Computed values

Task: estimate the r²SCAN result for intermetallic Ti2W2AgCu5 (P4mm).
Answer: volume per atom 14.1 Å3/atom

Task: estimate the MACE-MPA-0 (machine-learned potential) result for Ta2CrFeRu2 (C2/m) (+1.5% uniaxial strain along [100]).
Answer: volume per atom 14.7 Å3/atom

Task: estimate the vdW-DF-cx result for Sb2Se2S (R3m).
Answer: volume per atom 26.1 Å3/atom

Task: estimate the MACE-MPA-0 (machine-learned potential) result for calcium iridium iron phosphide (CaIrFeP2) (I-4m2).
Answer: volume per atom 15.4 Å3/atom

Q: What does r2SCAN+rVV10 give for Hf3SnSe7Te (P3m1) (+0.8% biaxial strain in the (0001) plane)?
A: The volume per atom is 26.6 Å3/atom.

Task: estimate the PBEsol result for molybdenum ruthenium iridium oxide (MoRuIrO6) (P-3m1) (P-3m1 order with 0% unlike pairs).
Answer: volume per atom 9.6 Å3/atom

Task: estimate the PBEsol result for CaZrSO6 (P312).
Answer: volume per atom 12.0 Å3/atom

Task: estimate the optPBE-vdW result for C12H4F4Br2O2 (P-1).
Answer: volume per atom 13.2 Å3/atom

Task: estimate the PBEsol result for ordered Ir3Sn0.5Ge0.5 (I-42m).
Answer: volume per atom 14.8 Å3/atom

Task: estimate the SevenNet-0 (machine-learned potential) result for vanadium gold nitride (V3AuN) (Pm-3m).
Answer: volume per atom 12.5 Å3/atom

Task: estimate the SG4 result for intermetallic TaIr8 (I4/mmm).
Answer: volume per atom 14.4 Å3/atom

Q: What does MACE-MPA-0 (machine-learned potential) give for SiP2O7 (P63/m)?
A: The volume per atom is 12.0 Å3/atom.
Measurements on SiP2O7 (P21/c) find a volume of 10.88 Å³/atom (diffraction).